Calculated properties

ScW₂C₃ in P6₃/mcm was studied in DFT (r2SCAN), where its density equals 11.65 g/cm³, its energy above competing phases equals 0 meV/atom, its cohesive energy equals 7.51 eV/atom and its states at Fermi level equals 0.08 per eV per atom.

K₃NaGa₄O₈ in Pca2₁ (temperature: 300) was studied in Boltzmann equation in PET-MAD, on a structure that the potential relaxed and DFT didn't, where its mean lattice thermal conductivity at 300 K by the Boltzmann equation in a learned potential equals 1.18 W/(m K), its lattice thermal conductivity in its best direction at 300 K by the Boltzmann equation in a learned potential equals 1.39 W/(m K), its lattice thermal conductivity in its worst direction at 300 K by the Boltzmann equation in a learned potential equals 1.02 W/(m K), its ratio of the best direction's lattice thermal conductivity to the worst's at 300 K by the Boltzmann equation in a learned potential equals 1.36, its mean lattice thermal conductivity with one isotope of each element at 300 K by the Boltzmann equation in a learned potential equals 1.18 W/(m K) and its mean width of the phonons, as a share of their frequency, at 300 K by the Boltzmann equation in a learned potential equals 5.56 %.

Within DFT (r2SCAN), V₅SiC₂ in I4/mcm is found to have a shear modulus of 184 GPa and a Young's modulus of 446 GPa.

A (011̄5)-oriented surface of CaInO₂ in R3̄m was studied in DFT (r2SCAN), where its surface energy equals 0.0 J/m2.

LiSr₃CeMgCd₄As₇ in R3m was studied in DFT (PBEsol), where its volume equals 25 Å³/atom.

TiAuAl in F4̄3m (carriers: holes) was studied in PBEsol, with the gap widened to HSE06's, where its electronic permittivity with the gap widened to HSE06's equals 20.9 and its static permittivity with the gap widened to HSE06's equals 25.2.

NiTa2O6 in P321 was studied in r²SCAN+U, where its volume equals 11 Å³/atom. In experiments on NiTa2O6 (P42/mnm), the volume is 11.33 Å³/atom (diffraction).

Within DFT (r2SCAN), a (112)-oriented surface of MnFeCo₄GaSi in P4/mmm is found to have a work function of 4.7 eV.

Zr₇I₆Br₈ in R3 was studied in hybrid DFT (HSE06), where its calculated band gap equals 1.1 eV.

CaBi₂Ta₂O₉ in C2/m was studied in r²SCAN+rVV10, where its shear modulus equals 56 GPa and its Young's modulus equals 140 GPa.

Within hybrid DFT (HSE06), TmOBr in P4/nmm (remark: 4f levels left out) is found to have a calculated least direct gap of 5.65 eV.

Cu₅MgO₈ in I4̄m2 was studied in r²SCAN+U, where its calculated band gap equals 0.9 eV.

Within Boltzmann equation in PET-OMat, on a structure that the potential relaxed and DFT didn't, NiSe2O5 in Pbcn (temperature: 300) is found to have a share of the lattice thermal conductivity that is tunnelling between modes at 300 K by the Boltzmann equation in a learned potential of 13.24 %, a share of the heat-carrying phonons' scattering that is by four-phonon collisions at 300 K by the Boltzmann equation in a learned potential of 8.2 %, a free path beyond which half of the heat is carried at 300 K by the Boltzmann equation in a learned potential of 21.0 nm, a lattice thermal conductivity along a at 300 K by the Boltzmann equation in a learned potential of 2.86 W/(m K), a lattice thermal conductivity along b at 300 K by the Boltzmann equation in a learned potential of 2.27 W/(m K) and a lattice thermal conductivity along c at 300 K by the Boltzmann equation in a learned potential of 2.59 W/(m K).

BaSe2 in P63/mmc was studied in hybrid DFT (HSE06), where its least vertical distance from the electrons' band to the next, near its edge, in HSE06, up to 5 eV equals 0.48 eV and its limited density-of-states mass of the electrons in HSE06 equals 1.82 mₑ.

MgAl₂SiN₄ in I4̄2m was studied in DFT (r2SCAN), where its formation energy equals -1.5 eV/atom.

A (100)-oriented surface of LaDyTi₂O₅S₂ in C2/m was studied in DFT (r2SCAN), where its surface energy equals 0.3 J/m2.

Within DFT (r2SCAN), MnIrO4 in Cmmm is found to have a formation energy of -1.4 eV/atom.

Within DFT (r2SCAN), Ir₂OsTe₆ in Pnma is found to have a shear modulus of 60 GPa and a Young's modulus of 152 GPa.

Be2B2O5 in Cmc21 was studied in DFT (r2SCAN), where its density equals 3.10 g/cm³, its energy above competing phases equals 64 meV/atom and its cohesive energy equals 6.50 eV/atom.

Within DFT (PBEsol), Dy₂HfRu₃ in P4/mmm is found to have a density of 12.48 g/cm³ and a states at Fermi level of 0.51 per eV per atom.

AgNbO₃ in Pbcm was studied in DFT (r2SCAN), where its formation energy equals -2.1 eV/atom.

Within DFT (r2SCAN), Cu5Zn4Al in P4/mmm is found to have a root-mean-square Fermi velocity of 12.34 10⁵ m/s, a plasma frequency along a of 8.44 eV, a plasma frequency along b of 8.44 eV and a plasma frequency along c of 8.04 eV.

LuGaO3 in P63cm was studied in hybrid DFT (HSE06), where its magnetic moment equals 0.0 μB/atom.

Within r²SCAN+U, La2CuFeO6 in R-3 is found to have a density of 6.94 g/cm³ and an energy above competing phases of -4 meV/atom.